Formula  Symmetry  System  Theory  Volume [Å³/atom]  lab value
rock-salt HfC  Fm-3m, No. 225  +1.5% [001] uniaxial strain  SevenNet-l3i5 (machine-learned potential)  12.7  -
CdMnFeO₄  Pnma, No. 62  -  PBE+U  11.0  -
WMoSe2Te2  P-6m2  -2.4% biaxial strain in the (0001) plane  rev-vdW-DF2  22.0  -
Mg3Cu2O4Cl2  I4/mmm  at 12 GPa  DFT (PBEsol)  11.1  -
TiPtSi₂  P2₁/m, No. 11  (001)-plane biaxial strain: +1.5%  DFT (PBEsol)  15.5  -
Cu₆Hg₃As₄S₁₂  R3, No. 146  +1% [0001] uniaxial strain  DFT (PBE)  21.4  unstrained Cu6Hg3As4S12 (R3): volume = 20.31 Å³/atom (diffraction)
Co₄GeAs  P-6m2, No. 187  -  SevenNet-0 (machine-learned potential)  11.7  -
LaAgSb₂  P4/nmm, No. 129  (100)-plane biaxial strain: +2.4%  PET-OMAD-S (machine-learned potential)  26.2  -